Simulation summary

| compound | symmetry | system | theory | result | lab value |
|---|---|---|---|---|---|
| yttrium monoselenide (YSe) | No. 221 | - | r2SCAN | volume per atom 22.3 A^3/atom | YSe (Fm-3m): volume = 23.76 Å³/atom (diffraction) |
| wolframite-type NiMoO4 | P2/c | -2% biaxial strain in the (001) plane | evGW0@r²SCAN | calculated E_gap 2.99 eV | unstrained NiMoO4 (P2/c): band gap = 1.7 eV (polycrystal, 295 K, optical reflectance edge) |